First-principles data

PET-OMat-S (machine-learned potential) run on ordered TiSe0.5S0.5 (space group P-6m2, no. 187), 4/4 SL finished: volume per atom = 16 Å³ per atom
r²SCAN run on MoWPt4Pd4 intermetallic (space group P2/m, no. 10), 1/1 SL finished: volume per atom = 15 Å³ per atom
PET-MAD-S 1.6 (machine-learned potential) run on KNaTe (potassium sodium telluride) (space group P4/nmm, no. 129) finished: volume per atom = 35 Å³ per atom; vs expt.: KNaTe (Pnma): volume 33.78 Å³/atom (diffraction)
rigid-ion Morse (force field) run on rhombohedral BaTiO3 (space group R3m) (remark: doubtful) finished: volume per atom = 13 Å³ per atom; vs expt.: volume 12.85 Å³/atom (diffraction)
LAK run on ceria (CeO2) finished: volume per atom = 14 Å³ per atom; vs expt.: volume 13.19 Å³/atom (295 K, diffraction)
r²SCAN run on RbScSeS (space group Pc), 2 + 2 superlattice finished: volume per atom = 26 Å³ per atom
PET-OMat-S (machine-learned potential) run on La4Pd4CuAg intermetallic (space group Pmmm, no. 47), 1/1 SL finished: volume per atom = 24 Å³ per atom
r²SCAN run on MgGeSbAs (space group I2_12_12_1, no. 24), 3/3 SL finished: volume per atom = 28 Å³ per atom